Y2PtTe [R3m]; HSE; theoretical band-gap energy 0.00 eV
BaRh2Si [R-3m]; r²SCAN; theoretical band-gap energy 0.00 eV
SnSi6C7 [I-4m2]; HSE; theoretical band-gap energy 1.95 eV
AgCuIn2Se4 [I-42m]; HSE; theoretical band-gap energy 0.61 eV; vs measured: AgCuIn2Se4 (alloy, I-42d): band gap = 1.09 eV (film, 300 K, optical transmission)
Ti3Ru [Immm], on the lattice of Zr3Ru; HSE; theoretical band-gap energy 0.00 eV
NiCuPb2 [P-3m1], on the lattice of NiCuSb2; r²SCAN; theoretical band-gap energy 0.00 eV
Ba3MgO4 [Cmmm]; DSH; theoretical band-gap energy 4.53 eV
AgHg2AlSe4 [I-42m]; evGW@r2SCAN; theoretical band-gap energy 0.96 eV
VSn2S2Se4 [P3m1]; HSE; theoretical band-gap energy 0.00 eV
BaSrTe2O8 [R-3]; HSE; theoretical band-gap energy 4.55 eV
CaCd2Ag2 [I4/mmm]; HSE; theoretical band-gap energy 0.00 eV
Sr2RuGa [R3m], -0.75% biaxial strain in the (0001) plane; HSE; theoretical band-gap energy 0.00 eV